* AgAuBa2F2O4Sr2 (Cm, no. 8), 2:2 superlattice: HSE06 electron effective mass 0.97 mₑ
* K4Sn2Ge2As2SbP (Cm), 1 + 1 superlattice: r2SCAN electron effective mass 0.19 mₑ
* CuInBr4 (I-4): r2SCAN electron effective mass 0.42 mₑ
* CaSe3Sn2 (P-3m1, no. 164): HSE06 electron effective mass 0.18 mₑ
* Cd2HgMgSe4 (I-4, no. 82), 1:1 superlattice: rSCAN electron effective mass 0.11 mₑ
* C2CdN4Zn (P-3m1, no. 164), 3:3 superlattice: BEEF-vdW electron effective mass 0.66 mₑ
* Br4Cl2Cs2GeSn (Cm, no. 8), 1:1 superlattice: TM electron effective mass 0.16 mₑ
* AlGaTe3 (Imm2, no. 44), 1:1 superlattice: PBEsol electron effective mass 0.31 mₑ
* As4HgMg4Zn (P3m1, no. 156), 1:1 superlattice: EV93 (remark: doubtful: the gap is so narrow that the bands may be inverted) electron effective mass 0.20 mₑ
* CsFrH2Pt (I4mm, no. 107), 3:3 superlattice: vdW-DF2 electron effective mass 0.40 mₑ
* CsAlBiH (P3m1): HLE16 electron effective mass 0.09 mₑ
* InGaP2 (Cmmm), 1 + 1 superlattice: mBJ (remark: doubtful) electron effective mass 0.36 mₑ [measured: InGaP2 (alloy, F-43m): electron mass 0.092 m_e (film, optically detected cyclotron resonance)]
* At4CdMg (I-4, no. 82), 1:1 superlattice: HSE06 electron effective mass 0.26 mₑ
* AlBr8Cu2In (C2, no. 5), 1:1 superlattice: PBEsol electron effective mass 0.43 mₑ
* HfO6Pb2Zr (Amm2, no. 38), 1:1 superlattice: LAK electron effective mass 0.35 mₑ
* BiRh2S2Sb (P21, no. 4), 4:4 superlattice: PBEsol (remark: doubtful) electron effective mass 2.06 mₑ
* CaCsMgRbSb2 (Pmm2, no. 25), 1:1 superlattice: LDA electron effective mass 0.15 mₑ
* CeN2Sr (R-3m, no. 166): PBEsol electron effective mass 0.75 mₑ
* Na2SrSe2 (P-3m1): HSE06 electron effective mass 0.24 mₑ
* Cd2S2SeTeZn2 (P-4, no. 81), 2:2 superlattice: PBEsol electron effective mass 0.10 mₑ
* BrClIn2 (P4/mmm, no. 123), 1:1 superlattice: HISS electron effective mass 0.33 mₑ
* As2GaH2InRb2 (P3m1, no. 156), 1:1 superlattice: optB88-vdW (remark: doubtful: the gap is so narrow that the bands may be inverted) electron effective mass 0.06 mₑ
* Ba2BiO6Sb (Cm, no. 8), 2:2 superlattice: r2SCAN electron effective mass 0.27 mₑ
* PRuS (P21/c, no. 14): r2SCAN electron effective mass 1.10 mₑ